Benchmark for cubic Laves phase DyMn2

Bulk modulus. In the lab it is 63.2 GPa (C15) and 63 GPa (powder, energy-dispersive XRD in diamond anvil cell). Calculations give 56.5 GPa with r2SCAN.